SrIr2P2 (space group P32) by HSE06 => computed widest gap near the Fermi level 0.617 eV, computed gap between filled and empty levels 0.617 eV
SrSn₂As₂ (space group R3̄m, No. 166), Ge-on-Sn substitution (Ge_Sn), 1 in 14 by HSE06 => computed widest gap near the Fermi level 0.255 eV, computed gap between filled and empty levels 0.255 eV
Ba₂CuSi₂O₇ (space group P4̄2₁m, No. 113), Cl-on-O substitution (Cl_O) (site 1 of 3), 1 in 28 by r2SCANh (remark: doubtful) => computed widest gap near the Fermi level 1.908 eV
GeSb2Te4 (space group R3m) by CAM-B3LYP => computed widest gap near the Fermi level 2.490 eV, computed gap between filled and empty levels 2.490 eV
K2PdF4 (space group P4/mmm), Cl substituting for F, 1 in 16 by HSE06 => computed widest gap near the Fermi level 3.558 eV, computed gap between filled and empty levels 3.558 eV
GaAl₂P₂Sb (space group Cm, No. 8) by HSE06 => computed widest gap near the Fermi level 1.592 eV, computed gap between filled and empty levels 1.592 eV
MgCd₅S₆ (space group R3, No. 146), Sb-on-S substitution (Sb_S) (site 4 of 4), 4.17% Sb by HSE06 (remark: doubtful: the run may have ended in a false, metastable or unconverged electronic or spin state) => computed widest gap near the Fermi level 1.316 eV, computed gap between filled and empty levels 0.000 eV
pinchite (Hg₅O₄Cl₂) by HSE06 => computed widest gap near the Fermi level 1.447 eV, computed gap between filled and empty levels 1.447 eV
Cs2Li2TiO4 (space group P-1), neutral O vacancy (site 2 of 4), 36-atom cell by r2SCAN => computed widest gap near the Fermi level 3.200 eV, computed gap between filled and empty levels 1.410 eV
Cs₂SiF₆ (caesium hexafluorosilicate) (space group Fm3̄m, No. 225) by r2SCAN => computed widest gap near the Fermi level 8.093 eV, computed gap between filled and empty levels 8.093 eV
MnSe₂O₅ (space group C2/c, No. 15), neutral Se interstitial (Seᵢ), 32-atom cell by r2SCAN+rVV10 => computed widest gap near the Fermi level 1.105 eV, computed gap between filled and empty levels 1.105 eV
InGa7As8 (space group Pm), neutral In-on-Ga antisite (site 2 of 7), 32-atom cell by vdW-DF-cx => computed widest gap near the Fermi level 0.297 eV, computed gap between filled and empty levels 0.297 eV
K₂FeO₆I (space group Fm3̄m, No. 225), neutral He interstitial (Heᵢ), 40-atom cell by HSE06 (remark: not the ground state) => computed widest gap near the Fermi level 1.691 eV, computed gap between filled and empty levels 1.691 eV, net spin moment of the cell 20 μB, largest spin moment on one atom 4.189 μB
ZrGe₂O₆ (space group C2/c, No. 15), Bi-on-Zr substitution (Bi_Zr), 1 in 4 by PBEsol => computed widest gap near the Fermi level 2.845 eV, computed gap between filled and empty levels 0.162 eV
SnS₂ (tin(IV) sulfide) (space group Fd3̄m, No. 227), Si-on-Sn substitution (Si_Sn), 12.5% Si by PBEsol+D3(BJ) => computed widest gap near the Fermi level 0.987 eV, computed gap between filled and empty levels 0.987 eV; vs observed: undoped SnS2 (2H, P-3m1): band gap = 2.2 eV (indirect)
lanthanum zirconium oxide pyrochlore, Se-on-O substitution (Se_O) (next to 4 La), 1 in 28 by TPSSh => computed widest gap near the Fermi level 4.832 eV, computed gap between filled and empty levels 4.832 eV
NiS₂ (nickel disulphide), atomically thin sheet by TASK => computed widest gap near the Fermi level 1.048 eV, computed gap between filled and empty levels 1.048 eV
Mg2C (space group Fm-3m), Sn substituting for Mg, 1 in 32 by HSE06 => computed widest gap near the Fermi level 1.255 eV, computed gap between filled and empty levels 0.000 eV
Cu₄Ga₃AlO₈ (space group P2/m, No. 10) by HSE06 => computed widest gap near the Fermi level 2.721 eV, computed gap between filled and empty levels 2.721 eV
CdNiC₂O₆ (space group R3̄, No. 148), neutral missing C atom (V_C), 40-atom cell by revM11 (remark: doubtful: the run may have ended in a false, metastable or unconverged electronic or spin state) => computed widest gap near the Fermi level 4.642 eV, computed gap between filled and empty levels 4.642 eV, net spin moment of the cell 8 μB, largest spin moment on one atom 1.770 μB
SrAl4O7 (space group C2/c) by r2SCAN+rVV10 => computed widest gap near the Fermi level 4.377 eV, computed gap between filled and empty levels 4.377 eV; vs observed: SrAl4O7 (C2/c): optical gap = 5.11 eV (powder, doped with 15% Dy3+, combustion synthesis, UV absorption)
TiS₃ (titanium trisulphide) (space group P2₁/m, No. 11), Ir-on-Ti substitution (Ir_Ti), 1 in 8 by TM => computed widest gap near the Fermi level 0.403 eV, computed gap between filled and empty levels 0.000 eV; vs observed: undoped TiS3 (P21/m): band gap = 0.9 eV (77 K, photocurrent spectroscopy)
Hg₂ZnSTe₂ (space group I4̄m2, No. 119) by HSE12 => computed widest gap near the Fermi level 0.814 eV, computed gap between filled and empty levels 0.814 eV
Tl₂SiSe₃ (space group P1̄, No. 2) by SOGGA => computed widest gap near the Fermi level 1.198 eV, computed gap between filled and empty levels 1.198 eV; vs observed: Tl2SiSe3 (phase not stated): band gap = 2.1 eV
LiSc₂NbN₄ (space group Fmm2, No. 42), Zr-on-Sc substitution (Zr_Sc), 1 in 8 by HSE06 => computed widest gap near the Fermi level 1.261 eV, computed gap between filled and empty levels 0.000 eV
Mo₃S₃SeTe₂ (space group Cm, No. 8), neutral antisite Te on the S sublattice (Te_S) (site 1 of 2), 36-atom cell by DD-RSH-CAM+SOC => computed widest gap near the Fermi level 1.091 eV, computed gap between filled and empty levels 1.091 eV
HfPtS2Se2 (space group P-3m1), Br substituting for Se, 1 in 8 by HSE06 => computed widest gap near the Fermi level 0.916 eV, computed gap between filled and empty levels 0.000 eV, largest spin moment on one atom 0.119 μB
Ga₅AlN₆ (space group C222, No. 21), neutral N interstitial (Nᵢ), 24-atom cell by HSE06 (remark: doubtful) => computed widest gap near the Fermi level 2.027 eV
Cd₃Ga₂GeO₈ (space group Cm, No. 8), neutral missing O atom (V_O) (site 2 of 8), 28-atom cell by AM05 => computed widest gap near the Fermi level 0.573 eV, computed gap between filled and empty levels 0.573 eV
Mg₂HgZn₂Se₅ (space group I4̄m2, No. 119), As-on-Se substitution (As_Se) (next to 4 Mg), 1 in 25 by PBE0 (remark: doubtful: the k-mesh, or the interpolation on it, may be too coarse) => computed widest gap near the Fermi level 1.322 eV
Cd₃Zn₅S₄Se₄ (space group P3m1, No. 156), neutral antisite Se on the S sublattice (Se_S) (site 1 of 4), 48-atom cell by HSE06 => computed widest gap near the Fermi level 1.788 eV, computed gap between filled and empty levels 1.788 eV
Mg₂C₃ (dimagnesium tricarbide) (space group Pnnm, No. 58), Cd-on-Mg substitution (Cd_Mg), 1 in 16 by DD-r2SCANH => computed widest gap near the Fermi level 2.945 eV, computed gap between filled and empty levels 2.945 eV